Computed values

- SnCoBi2O6 (space group P21/c): HSE06 calculated least direct gap 3.83 eV, calculated band gap with spin-orbit coupling 3.36 eV
- RhAgF5 (space group C2/c): HSE06 calculated least direct gap 0.50 eV
- Co2BaSi2O7 (space group C2/c): HSE06 calculated least direct gap 4.65 eV
- ZnMgO2 (space group P3m1): HSE06 calculated least direct gap 3.54 eV, calculated band gap with spin-orbit coupling 3.52 eV; vs experimental value: Mg0.5Zn0.5O (alloy): band gap 4.5 eV (film, metastable solid solution); ZnMgO2 (alloy, P63mc): band gap 4.5 eV (film)
- palladium(II) fluoride (PdF2) (space group P21/c): HSE06 calculated least direct gap 2.83 eV, calculated band gap with spin-orbit coupling 2.66 eV
- La2Pa2Se7 (space group Imm2): HSE06 calculated least direct gap 0.79 eV
- Na3IO4 (space group Pmn21): HSE06 calculated least direct gap 3.23 eV, calculated band gap with spin-orbit coupling 3.21 eV, calculated least direct gap with spin-orbit coupling 3.21 eV
- GaH2P3O10·2H2O (space group P2/c): HSE06 calculated least direct gap 7.47 eV, calculated band gap with spin-orbit coupling 7.47 eV